## NbO (Pm-3m)
PBE results
volume per atom: 12.7 Å^3/atom
experiment: volume = 12.44 Å³/atom (diffraction)

## Lu2MgTiO6 (C2/m, No. 12)
r2SCAN results
volume per atom: 10.8 Å^3/atom

## TmPdSn (P-62m)
PBE results
volume per atom: 21.5 Å^3/atom

## (P3N3Br2Cl4)(Br2) (Cm, No. 8)
r²SCAN+D4 results
volume per atom: 25.8 Å^3/atom

## PdPtCuZn (P4/mmm, No. 123)
r2SCAN results
volume per atom: 13.6 Å^3/atom

## CsUTaS6 (Cmme)
r2SCAN results
volume per atom: 38.5 Å^3/atom

## ReB2 (Pmmn, No. 59)
PBE results
volume per atom: 9.2 Å^3/atom
experiment: ReB2 (P63/mmc): volume = 9.08 Å³/atom (diffraction)

## K2Na2PdH4 (I4/mmm)
r²SCAN+rVV10 results
volume per atom: 17.4 Å^3/atom

## LiAg4As2 (R-3m, No. 166)
r2SCAN results
volume per atom: 18.3 Å^3/atom

## Sc2Cl3 (C2/m), no spin
HSEsol results
volume per atom: 23.0 Å^3/atom

## RaSr2Br6 (P-3m1, No. 164)
r²SCAN+rVV10 results
volume per atom: 35.5 Å^3/atom

## CsUVO6 (P21/c)
r2SCAN results
volume per atom: 17.6 Å^3/atom
experiment: volume = 17.31 Å³/atom (diffraction)

## CsUF6 (R-3)
r2SCAN results
volume per atom: 19.2 Å^3/atom
experiment: volume = 19.58 Å³/atom (diffraction)

## BaSi2O2N2 (Cmc2_1, No. 36)
r2SCAN results
volume per atom: 13.3 Å^3/atom
experiment: BaSi2O2N2 (Pbcn): volume = 13.27 Å³/atom (diffraction)

## Cs2Ag2HfTe4 (P42/mcm), no spin
PBE results
volume per atom: 38.4 Å^3/atom

## FeReO5 (Cmc2_1, No. 36)
r²SCAN+U results
volume per atom: 17.1 Å^3/atom